Computed values

Mg2PtSn (space group P63/mmc) / AM05 / lowest optical phonon at the zone centre (negative if imaginary): 54.42 cm⁻¹
La2VIr4Si3 (space group P-4m2), germanium-for-silicon substitution (Ge_Si) (5-fold site), 1 in 9 / OFR2 (remark: doubtful) / net spin moment of the cell: 2.413 μB
Pd4Cu3Ga2(10-10) (space group P-3m1), 14.5 Å film / HSE / calculated band gap: 0.00 eV
BaTiO3 (space group P21/m) / HSE / shortest distance between two atoms: 1.745 Å
EuFeO3(100) (space group Pnma), 8.0 Å film / HSE (remark: not the ground state; doubtful: the run may have ended in a false, metastable or unconverged electronic or spin state) / calculated band gap: 0.00 eV; vs experimental value: EuFeO3 (Pnma): band gap = 2.31 eV (nanostructure, diffuse reflectance)
HfAt4 (space group P-1), Zr substituting for Hf, 1 in 6 / rVV10 / substitution energy: -0.26 eV
Fe2Co2Al(0001) (space group R-3m), 12.4 Å film / PBEsol+DMFT / calculated band gap: 0.00 eV
Y3Cu4Zn2(110) (space group C2/m), 3.9 Å film / HISS / work function: 2.90 eV